First-principles data

Crystal & Symmetry & System & Method & Remark & Result & measured \\
\hline
MgZn$_2$O$_3$ & C2/m & -0.75% (001) biaxial strain & MACE-MPA-0 (machine-learned potential) & - & volume 9.9 Å³ per atom & - \\
MgZnO$_2$ & P3m1 & +1% (0001) biaxial strain & DFT-PBEsol & - & mean electron effective mass 0.26 electron masses & - \\
GaAlNP & R3m & P = 10 GPa & DFT-HSE06 & - & calculated band gap 0.00 eV & - \\
In$_2$GaSb$_3$ & P3m1 & [0001] axis strained uniaxially by -3% & DFT-PBEsol & - & lattice constant a 4.552 Å; lattice constant c 10.75 Å; density 5.723 g/cm³; mean distance to the nearest neighbour 2.719 Å; shortest distance from In to its first shell of neighbours 2.780 Å; longest distance from In to its first shell of neighbours 2.788 Å & - \\
CoGe & Pnma & - & DFT-PBEsol & - & formation energy -0.28 eV per atom & - \\
InGa2P2Sb & I-4m2 & - & DFT-PBEsol & - & formation energy -0.19 eV per atom & - \\
half-Heusler ZrCoBi & - & - & WC & - & volume 19.3 Å³ per atom & - \\
CsRbO & F$\bar{4}$3m & - & DFT-r2SCAN & - & calculated band gap 1.90 eV & - \\
WC-type TaAs & - & - & DFT (LDA) & without LO-TO splitting & highest zone-center phonon frequency 255 cm⁻¹ & TaAs (non-centrosymmetric body-centred tetragonal, I41md): highest zone-centre phonon 260.9 cm⁻¹ (single crystal, 300 K, polarized Raman scattering) \\
ferroelectric orthorhombic ZrO$_2$ & - & -1% (001) biaxial strain & DFT-PBEsol & - & volume 11.1 Å³ per atom & unstrained ZrO2 (Pca21): volume 11.28 Å³/atom (diffraction) \\
Al3NP2 & P3m1 & - & SevenNet-l3i5+D3(BJ) (machine-learned potential) & - & lowest optical phonon at the zone centre (negative if imaginary) 77.57 cm⁻¹ & - \\
Ag2CO3 & C2/m & - & DFT-HSE06 & - & calculated band gap 1.88 eV & Ag2CO3 (monoclinic, P21/m): band gap 2.5 eV \\
SiO2 & P6222 & -2.25% uniaxial strain along [0001] & DFT-r2SCAN & - & calculated band gap 6.10 eV & unstrained SiO2 (quartz, P3121): band gap 9.0 eV (approximate) \\
TlScS2 & P63/mmc & +2% biaxial strain in the (0001) plane & DFT-HSE06 & - & calculated band gap 1.43 eV & unstrained TlScS2 (P63/mmc): band gap 1.51 eV (optical) \\
fergusonite LuTaO$_4$ & C2/c & P = 5 GPa & DFT-PBE & - & volume 11.9 Å³ per atom & LuTaO4 (P2/c) at ambient pressure: volume 11.92 Å³/atom (diffraction) \\
ZrSiC2 & P3m1 & P3m1 order with 38% unlike pairs & GLLB-SC & - & hole mass (harmonic mean over directions) 0.653 m_e & - \\